DFT results

Crystal & Symmetry & Case & experiment & Functional & Bulk modulus B_0 [GPa] \\
\hline
GaAl2PSb2 & P3m1 & - & - & PBEsol & 61 \\
zinc-blende ZnSe & F-43m & - & bulk modulus 62 GPa (zincblende, ultrasonic) & Stillinger-Weber (force field) & 63 \\
GaAuPdSn & P3m1 & - & - & PBEsol & 111 \\
AlBP2 & P3m1 & -1% (11-20) biaxial strain & - & PBEsol & 115 \\
LaBr3 & P63/m & on the lattice of LaCl3 & - & PBEsol & 66 \\
θ-Al2Cu & - & P = 6 GPa & Al2Cu (I4/mcm) at ambient pressure: bulk modulus 117 GPa (powder, equation of state fit) & PET-OMAD-S (machine-learned potential) & 129 \\
ordered Sc0.5In0.5N & P3m1 & - & - & PET-OMat-S (machine-learned potential) & 122 \\
AlPb3 & Pm-3m & - & - & PBE & 41 \\
rock-salt KBr & Fm-3m & at 6 GPa & KBr (Fm-3m) at ambient pressure: bulk modulus 15 GPa & PBEsol & 42 \\
Zr2NbCN2 & P3m1 & - & - & PBEsol & 278 \\
NbTaVC2 & R3m & - & - & PET-OMAD-S (machine-learned potential) & 230 \\
ordered AlP0.5As0.5 & I-42d & - & - & PET-OMAD-S (machine-learned potential) & 76 \\
CdHgSe2 & R3m & - & - & PBEsol & 52 \\
HfWSi & P3m1 & - & - & PET-MAD-S 1.6 (machine-learned potential) & 155 \\
Sr2NBr & R-3m & - & - & PBEsol & 50 \\
TaRhCo2 & P4/mmm & - & - & MACE-MPA-0 (machine-learned potential) & 266 \\